HSE06 run on Ni4Pd3Pt (I4/mmm) (remark: doubtful) finished: atomic volume = 13.6 Å3/atom
Stillinger-Weber (force field) run on 6H-ZnS (P63mc) finished: atomic volume = 19.7 Å3/atom; vs measured: ZnS (10-layer polytype, P63mc): volume 19.76 Å³/atom (diffraction)
PBEsol run on Cu2Ni2Co3 (R3m) finished: atomic volume = 10.6 Å3/atom
PBEsol run on CoPrC2 (Cc) finished: atomic volume = 12.3 Å3/atom